Compound & Symmetry & Case & Theory & Remark & Result & observed \\
\hline
GeSb2Se2Te2 & R3m & - & rev-vdW-DF2 & - & hole mass (harmonic mean over directions) 0.224 m_e & - \\
CuSe & F-43m & - & PBE+D4 & - & volume 20.3 Å³ per atom & CuSe (P63/mmc): volume 19.31 Å³/atom (diffraction) \\
Zn2TeSe & P-4m2, #115 & - & PBEsol & - & lattice constant a 4.147 Å; lattice constant c 5.830 Å & - \\
NaTl & Pm-3m & (110) surface, 16.3 Å film & vdW-DF2 & - & density of states within about 0.2 eV of the Fermi level 0.547 states/eV per atom & - \\
ZnSnS2 & R3m & sheet, 1 layer & MACE-MPA-0 (machine-learned potential) & doubtful: it includes the strain energy of another functional's geometry & formation energy -0.44 eV per atom & - \\
Ag2S & Cmcm, #63 & - & r2SCAN & doubtful: it relaxed to a cell whose proportions differ from the given one's by over 8% & formation energy -0.14 eV per atom & Ag2S (α): formation enthalpy -31.8 kJ/mol, or -0.11 eV/atom (298 K) \\
AlBNP & P-6m2, #187 & lead-for-aluminum substitution, 1-in-9 replacement & PBE+D3(BJ) & - & lattice constant a 3.183 Å; lattice constant c 6.482 Å; mean distance from the doped site to its 3 nearest neighbours 2.104 Å; change in volume per atom 0.958 % & - \\
SnSiO4 & Cmmm & (010) surface, 6.5 Å film & RPBE & - & ionization potential 7.37 eV & - \\
(001) rock salt ZrN surface & - & 6.9 Å thick film & PBE & - & density of states within about 0.2 eV of the Fermi level 0.328 states/eV per atom & - \\
(100) Pt2GeSi surface & Pmma, #51 & 7.3 Å thick film & r2SCAN & doubtful: it includes the strain energy of another functional's geometry & surface energy 0.68 J/m² & - \\
CaHfPt2 & Amm2 & (010) surface, 6.8 Å film & LDA & - & mean distance to the nearest neighbour 2.661 Å; distance between the film's outermost nuclei 5.720 Å; shortest distance between two atoms 2.561 Å & - \\
(11-20) In2AlPSb2 surface & P3m1, #156 & 4.4 Å thick film & PET-MAD-S 1.6 (machine-learned potential) & - & surface energy 0.36 J/m² & - \\